Simulation summary

When AlBNAs (Pmm2) (at 12 GPa) is calculated with DFT-PBEsol, the density of states within about 0.2 eV of the Fermi level is 0.180 states/eV per atom and the mean Fermi velocity is 8.649 10⁵ m/s. We ran CHGNet 0.3.0 (machine-learned potential) on HgF2 (Fm-3m) and found that its volume is 14.9 Å³/atom. When it is measured, the volume is 14.17 Å³/atom (diffraction). We ran AM05 on LiPb<sub>2</sub>O<sub>6</sub>I (Fm-3m, No. 225) (+1.5% biaxial strain in the (111) plane) and found that its mean electron effective mass is 0.84 m_e. We ran DFT-PBEsol on LaYAl2S6 (R32) and found that its volume is 19.5 Å³/atom. When wurtzite-derived Zn<sub>3</sub>MoN<sub>4</sub> is calculated with DFT (r2SCAN), the lattice constant a is 6.506 Å, the lattice constant b is 5.631 Å, the lattice constant c is 5.304 Å, the density is 5.950 g/cm³ and the mean distance to the nearest neighbour is 1.925 Å. Experimentally, it has a = 6.549, b = 5.673, c = 5.311 Å (295 K, diffraction, on the paper's own axes). When Pb<sub>2</sub>CdS<sub>2</sub>Se (P3m1, No. 156) is calculated with AM05, the volume is 24.6 Å³/atom. We ran PBE0@PBE on gamma-lithium beryllium silicate (-1.5% biaxial strain in the (001) plane) and found that its calculated smallest direct gap is 8.484 eV. We ran DFT-PBE on Sr2MgWO6 (I4/m) (-1% biaxial strain in the (001) plane) and found that its energy relative to the unstrained cell is 1.989 meV/atom and its mean in-plane stress, positive in tension is -2.297 GPa. When Pb<sub>2</sub>AlNbO<sub>6</sub> (Pmm2, No. 25) (-0.75% biaxial strain in the (001) plane) is calculated with HSE06@PBE, the calculated smallest direct gap is 2.883 eV. When MnCo<sub>3</sub> (P-6m2, No. 187) is calculated with DFT-PBEsol (remark: doubtful), the calculated band gap is 0.00 eV. We ran SevenNet-0 (machine-learned potential) on LuAl3O6 (R3) and found that its bulk modulus is 190 GPa. We ran PET-OMat-S (machine-learned potential) on VAl<sub>3</sub>O<sub>6</sub> (R3, No. 146) (-1% biaxial strain in the (0001) plane) and found that its energy relative to the unstrained cell is 2.779 meV/atom and its mean in-plane stress, positive in tension is -4.953 GPa. When Mn<sub>3</sub>CoB<sub>4</sub> (Pm, No. 6) is calculated with WC, the density of states within about 0.2 eV of the Fermi level is 0.484 states/eV per atom, the spin polarisation near the Fermi level is -29.71 % and the largest spin moment on one atom is 1.911 μB. We ran DFT (r2SCAN) on AuCu<sub>2</sub> (I4/mmm, No. 139) (+1% uniaxial strain along [110]) and found that its density of states within about 0.2 eV of the Fermi level is 0.281 states/eV per atom and its mean Fermi velocity is 10.83 10⁵ m/s. When BaW6O18 (P6mm) (+3% biaxial strain in the (0001) plane) is calculated with DFT-PBEsol, the volume is 15.4 Å³/atom. When Ga4PAs3 (R3m) (-1.5% uniaxial strain along [0001]) is calculated with DFT-PBE, the mean electron effective mass is 0.04 m_e. Experiment gives GaP0.25As0.75 (alloy, F-43m) an electron mass of 0.15 m_e (5.7e+18 carriers per cm³, 300 K, n-type, reflectivity and Faraday rotation). When Ga<sub>6</sub>P<sub>5</sub>As (Cm, No. 8) is calculated with MACE-MPA-0 (machine-learned potential), the bulk modulus is 75 GPa. When GdPtBi (P4<sub>2</sub>/mmc, No. 131) is calculated with DFT-PBEsol, the volume is 25.8 Å³/atom. We ran PET-OMat-S (machine-learned potential) on MgCdSc<sub>4</sub>Se<sub>8</sub> (F-43m, No. 216) and found that its formation energy is -1.48 eV/atom. We ran DFT-PBEsol on ordered In<sub>0.5</sub>Ga<sub>0.5</sub>Bi (P-4m2, No. 115) (on the lattice of InGaSb2) (remark: doubtful) and found that its density of states within about 0.2 eV of the Fermi level is 0.077 states/eV per atom. We ran PET-OMat-S+D3(BJ) (machine-learned potential) on W3MoSe6Te2 (Pmm2) (+2% uniaxial strain along [001]) and found that its volume is 21.4 Å³/atom. We ran PET-OMAD-S (machine-learned potential) on ReGa<sub>2</sub> (P6<sub>3</sub>/mmc, No. 194) and found that its formation energy is 0.29 eV/atom. When GaAlAsSb (Pmm2) is calculated with PET-OMat-S (machine-learned potential), the bulk modulus is 53 GPa. When titanium monosilicide (Cmmm, No. 65) (-0.5% biaxial strain in the (010) plane) is calculated with optB86b-vdW, the volume is 14.4 Å³/atom. We ran DFT-PBEsol on LiScZn<sub>4</sub>Ge<sub>4</sub> (P4mm, No. 99) and found that its volume is 17.7 Å³/atom. We ran MACE-MPA-0+D3(BJ) (machine-learned potential) on a two-dimensional structure of BiSb<sub>3</sub>Se<sub>6</sub> and found that its formation energy is -0.28 eV/atom. When MnFePtNi (Pmmm, No. 47) (+2.25% shear strain between [100] and [010]) is calculated with DFT (LDA), the density of states within about 0.4 eV of the Fermi level is 1.125 states/eV per atom, the largest spin moment on one atom is 2.680 μB, the energy relative to the unstrained cell is 3.151 meV/atom and the shear stress is 3.837 GPa. When ordered W<sub>0.5</sub>Mo<sub>0.5</sub>N (Cc, No. 9) (-3% biaxial strain in the (001) plane) is calculated with MACE-MPA-0 (machine-learned potential) (remark: doubtful), the volume is 9.5 Å³/atom. We ran PET-OMat-S (machine-learned potential) on FePb<sub>2</sub>TaO<sub>6</sub> (Fm-3m, No. 225) (-1% uniaxial strain along [001]) (remark: not the ground state) and found that its volume is 12.6 Å³/atom. We ran GW (G0W0 from PBE) on HfPtS<sub>4</sub> (P2/m, No. 10) (+1.5% biaxial strain in the (100) plane) and found that its calculated band gap is 1.30 eV. When AgCu<sub>2</sub>Au (P3m1, No. 156) is calculated with MACE-MPA-0 (machine-learned potential), the shear modulus (Hill average) is 32.13 GPa, the Young's modulus (Hill average) is 88.08 GPa, the elastic constant C11 is 166.5 GPa, the elastic constant C12 is 105.5 GPa, the elastic constant C13 is 77.75 GPa and the elastic constant C33 is 170.2 GPa. We ran rVV10 on B2 MgAg (Pm-3m) and found that its density of states within about 0.2 eV of the Fermi level is 0.289 states/eV per atom, its Drude plasma energy (mean over directions) is 8.428 eV and its resistivity times mean free path, ρλ (mean over directions) is 9.289 10⁻¹⁶ Ω m².